Calculated properties

| Formula | Space group | Method | Result | observed |
|---|---|---|---|---|
| LaPd3Al2 | P6/mmm | DFT-r2SCAN | reflectivity at 450 nm 40 %; reflectivity at 550 nm 57 %; reflectivity at 633 nm 59 %; reflectivity at 650 nm 59 % | - |
| Sc8AuGa2 | C2/m | DFT-r2SCAN | Sc–Au nearest-neighbor distance 2.79 angstrom; Sc–Ga nearest-neighbor distance 2.80 angstrom | - |
| SrLaNi2Sn4 | Amm2 | DFT-r2SCAN | absorptive part ε2 of the interband dielectric function averaged from 800 to 2500 nm 23 | - |
| La3SeS2 | Immm | r2SCAN+rVV10 | elastic constant C11 134 GPa; elastic constant C12 23.7 GPa; elastic constant C13 91.5 GPa; elastic constant C22 203 GPa; elastic constant C23 23.3 GPa; elastic constant C33 135 GPa | - |
| dibarium silicide (Ba2Si) | Fm-3m | DFT-r2SCAN | energy above the hull (EAH) 32 meV atom⁻¹; cohesive energy per atom 3.33 eV per atom; crystal density 3.94 g/cm³ | - |
| Y2CBi | R-3m | DFT-r2SCAN | Y 4d orbital occupancy per atom 1.9; C 2p orbital occupancy per atom 3.4; occupied C 2p band center relative to the Fermi level -1.88 eV; Bi 6s orbital occupancy per atom 1.7; occupied Bi 6s band center relative to the Fermi level -11.07 eV; Bi 6p orbital occupancy per atom 3.5 | - |
| Ta4Co5As5 | I-4 | DFT-r2SCAN | V/N 16 A^3/atom | - |
| SrIr2GeSi | I4mm | DFT-r2SCAN | ⟨q_Bader⟩(Sr) 1.40 e; ⟨q_Bader⟩(Ir) -1.19 e; ⟨q_Bader⟩(Ge) 0.05 e; ⟨q_Bader⟩(Si) 0.94 e | - |
| SrY3Ir8 | R3m | DFT-r2SCAN | CIELAB lightness 86; CIELAB a* 0.00; yellowness (b*) 3; CIELAB chroma 3 | - |
| Mg2PdAu2 | C2/m | DFT-r2SCAN | imaginary part of the interband dielectric function at 0.5 eV 65; imaginary part of the interband dielectric function at 0.75 eV 72; imaginary part of the interband dielectric function at 1 eV 52; imaginary part of the interband dielectric function at 1.25 eV 24; imaginary part of the interband dielectric function at 1.5 eV 13; imaginary part of the interband dielectric function at 2 eV 8.0 | - |
| Cs2U3O8(TeO3)2 | P-1 | DFT-r2SCAN | V/N 20 A^3/atom | volume 19.02 Å³/atom (diffraction) |
| Ba(OH)2·H2O | Pmc2_1 | r2SCAN with spin–orbit coupling | Eg (r2SCAN+SOC) 4.99 eV | - |